First-principles data

Within GGA-PBE, AlBN<sub>2</sub> (No. 160) (biaxial ε<sub>∥</sub> = -1%, (0001) plane) is found to have an energy relative to the unstrained cell of 3.100 meV/atom and a mean in-plane stress, positive in tension of -5.825 GPa.

Within DFT-LDA, h-boron nitride (uniaxially strained by +2% along [11-20]) is found to have a mean electron mass of 0.52 m_e.

Within GGA-PBE, Ca<sub>5</sub>NiCu<sub>4</sub> (No. 11) is found to have a net moment of 0.00 μB/atom.

Within GGA-PBE, HfZrSiGeO<sub>8</sub> (No. 119) (biaxial ε<sub>∥</sub> = +3.6%, (001) plane) is found to have a mean electron mass of 2.54 m_e.

Within GGA-PBEsol, RuCoNiSi6 (P3m1) is found to have a lattice constant a of 3.818 Å, a lattice constant c of 9.588 Å, a density of 5.311 g/cm³ and a mean distance to the nearest neighbour of 2.318 Å.

Within r²SCAN, In<sub>4</sub>Te<sub>2</sub>SeS (No. 156) (biaxial ε<sub>∥</sub> = +0.75%, (0001) plane) is found to have a hole mass (harmonic mean over directions) of 0.152 m_e.

Within DFT-LDA, CdZnSSe (No. 156) (-2.4% [0001] uniaxial strain, lateral dimensions fixed) is found to have a lowest optical phonon at the zone centre (negative if imaginary) of 39.20 cm⁻¹.

Si<sub>3</sub>C<sub>2</sub> (No. 8) (uniaxially strained by +1.6% along [010]) was studied in GGA-PBE, where its density of states within about 0.2 eV of the Fermi level equals 0.152 states/eV per atom, its energy relative to the unstrained cell equals 2.100 meV/atom and its uniaxial stress, positive in tension equals 3.826 GPa.

EuZnSiSe<sub>4</sub> (No. 40) was studied in DFT-LDA, where its energy of formation equals -0.95 eV/atom.

A sheet of NbMoS4 (+1% biaxial strain in its plane) was studied in DFT-LDA, where its density of states within about 0.2 eV of the Fermi level equals 0.462 states/eV per atom, its energy relative to the unstrained cell equals 2.313 meV/atom and its mean in-plane stress, positive in tension equals 1.531 N/m.

TiSn<sub>3</sub>O<sub>8</sub> (No. 42) (pressurized to 3 GPa) was studied in GGA-PBEsol, where its lattice constant a equals 6.234 Å, its lattice constant b equals 14.78 Å, its lattice constant c equals 13.85 Å, its density equals 2.769 g/cm³, its mean distance to the nearest neighbour equals 1.853 Å and its mean distance from the Ti site to its 4 nearest neighbours equals 1.776 Å.

Cs<sub>2</sub>PbSnBr<sub>6</sub> (No. 83) was studied in GGA-PBEsol, where its mean electron mass equals 0.17 m_e.

Pb<sub>4</sub>Sb<sub>2</sub>S<sub>5</sub>Te<sub>2</sub> (No. 166) (uniaxially strained by -1.6% along [1-100]) was studied in vdW-DF-cx, where its volume equals 27.7 Å³/atom.

MnPt4 (I4/mmm) was studied in PET-OMat-S (machine-learned potential), where its shear modulus (Hill average) equals 64.05 GPa, its Young's modulus (Hill average) equals 169.9 GPa, its elastic constant C11 equals 283.0 GPa, its elastic constant C12 equals 80.05 GPa, its elastic constant C13 equals 132.7 GPa and its elastic constant C33 equals 215.2 GPa.

ZrTa<sub>2</sub>WC<sub>4</sub> (No. 65) (biaxial ε<sub>∥</sub> = +1%, (010) plane) was studied in GGA-PBEsol, where its calculated band gap equals 0.00 eV.

rutile titanium dioxide (uniaxially strained by -0.8% along [001]) was studied in GFN1-xTB (tight binding), where its mean electron mass equals 1.14 m_e. As measured, unstrained TiO2 (anatase, I41/amd) has an electron mass of 1 m_e (smallest effective mass, slightly oxygen-deficient).

ordered GaP<sub>0.25</sub>As<sub>0.75</sub> (No. 7) was studied in PW91, where its calculated smallest direct gap equals 0.401 eV. Experimentally, GaP0.25As0.75 (alloy, F-43m) has a band gap of 1.72 eV (film, photoluminescence).

Within GGA-PBEsol, CoPtAl<sub>2</sub> (No. 123) is found to have a density of states within about 0.2 eV of the Fermi level of 0.360 states/eV per atom and a mean Fermi velocity of 5.984 10⁵ m/s.

Within GGA-PBEsol, Li<sub>5</sub>ZrNAs<sub>2</sub> (No. 123) is found to have a volume of 14.9 Å³/atom.

GaAl<sub>2</sub>As<sub>2</sub>P (No. 156) was studied in r²SCAN, where its elastic constant C33 equals 161.4 GPa, its elastic constant C44 equals 42.48 GPa, its Poisson's ratio (Hill average) equals 0.248, its Vickers hardness (empirical estimate) equals 7.267 GPa, its longitudinal speed of sound in a polycrystal equals 6.129 km/s and its transverse speed of sound in a polycrystal equals 3.547 km/s.

Within GGA-PBE, AgCu<sub>2</sub>Al (No. 166) is found to have a lattice constant a of 4.300 Å, a lattice constant c of 21.15 Å, a density of 7.703 g/cm³ and a mean distance to the nearest neighbour of 2.557 Å.

NbWO4 (Cmmm) (-1.5% uniaxial strain along [100]) was studied in GGA-PBEsol, where its volume equals 11.2 Å³/atom.

KLiNb<sub>2</sub>O<sub>6</sub> (No. 146) was studied in optB88-vdW, where its energy of formation equals -2.71 eV/atom.

SnSSe (No. 12) was studied in PBE+D3(BJ) (remark: doubtful), where its mean electronic relative permittivity equals 10.36 and its long-wavelength refractive index (mean over directions) equals 3.218.

PdNi<sub>3</sub>Ge<sub>4</sub> (No. 6) (uniaxially strained by -2.25% along [001]) was studied in GGA-PBE, where its volume equals 14.5 Å³/atom.

Within DFT-LDA, SnGeSb<sub>2</sub>Te<sub>5</sub> (No. 8) (biaxial ε<sub>∥</sub> = -1%, (010) plane) is found to have a volume of 30.3 Å³/atom.

ordered Cd<sub>0.5</sub>Zn<sub>0.5</sub>Se (No. 115) (biaxial ε<sub>∥</sub> = +1%, (001) plane) was studied in Stillinger-Weber (force field), where its volume equals 25.4 Å³/atom.

germanium disulfide (GeS<sub>2</sub>) (No. 137) was studied in PBE+D3(BJ) (remark: doubtful), where its static permittivity equals 9.6.

Within GGA-PBEsol, TaTi<sub>4</sub>C<sub>5</sub> (No. 166) (+1.5% biaxial strain parallel to (0001), zero out-of-plane strain) is found to have a density of states within about 0.2 eV of the Fermi level of 0.220 states/eV per atom, an energy relative to the unstrained cell of 9.356 meV/atom and a mean in-plane stress, positive in tension of 9.699 GPa.

antifluorite dimagnesium carbide (uniaxially strained by -1.2% along [001]) was studied in r2SCAN+D4, where its volume equals 13.0 Å³/atom.

TaNbN (P4/nmm) (+2% biaxial strain in the (110) plane) was studied in GGA-PBEsol, where its calculated band gap equals 0.00 eV.

Li2MnCoP2 (P-4m2) was studied in GGA-PBE (remark: without LO-TO splitting), where its top optical phonon equals 412 cm-1.